How well do first-principles methods describe Ca3SnH2 (Cmcm)?

Volume
- lab: 21.93 Å³/atom (296 K, diffraction)
- calculated, HSE06: 22.07 Å³/atom
- calculated, PET-OMat-S (machine-learned potential): 22.19 Å³/atom
- calculated, r²SCAN+rVV10: 21.66 Å³/atom
- calculated, r2SCAN: 21.93 Å³/atom
- calculated, PBEsol: 21.29 Å³/atom